Calculated properties

r2SCAN+U run on MnSiO4 (Cmmm) finished: E_form = -2.39 eV atom⁻¹
r2SCAN+rVV10 run on silver selenate (Fddd) finished: bulk elastic modulus = 72 GPa
r²SCAN run on CsCrBr2Cl (P3121) finished: maximum on-site magnetic moment = 3.60 μB, magnetisation μ0M = 0.32 T, absolute value of the spin polarization at EF = 100 %, FM stabilisation energy against the most favourable competing order = 114 meV per magnetic atom
r2SCAN+U run on MgFeF6 (C2/c) finished: volume expansion upon Li insertion = 3.5 %, average lithium insertion voltage = 6.62 V, average binding energy of interstitial Li = 6.62 eV atom⁻¹, number of Li atoms inserted per formula unit = 1, energy of the Li-filled structure relative to competing phases = 13 meV/atom
r2SCAN+rVV10 run on NaRu2As2 (I4/mmm) finished: net magnetic moment μ = 0.00 μB/atom
r²SCAN run on LaCrSe3 (Pnma) finished: current spin polarization along the optimal direction = 0.0 %, maximal altermagnetic spin-splitting energy = 0.00 eV, average altermagnetic (AM) splitting of opposite-spin bands = 0.000 eV, stabilization energy of the best altermagnetic state over the best non-altermagnetic state = -1.5 meV per magnetic atom
r2SCAN+U+rVV10 run on BaMnO2 (Pna21) finished: D_calc = 5.22 g/cm^3
HSE run on PbF3 (R-3) finished: calculated minimum direct band gap = 5.19 eV
GGA-PBE run on YW2B6 (Immm) finished: bulk elastic modulus = 247 GPa
r²SCAN run on KClO4 (C2/c) finished: average volume per atom = 14.7 Å³/atom [experiment: KClO4 (Pnma): volume 14.80 Å³/atom (120 K, diffraction)]
r2SCAN+rVV10 run on Ca2La2Sb2O (I4/mmm) finished: average volume per atom = 28.4 Å³/atom
r²SCAN run on Mo2CrB6 (P6/mmm) finished: shear modulus = 174.9 GPa, Young's modulus E = 434 GPa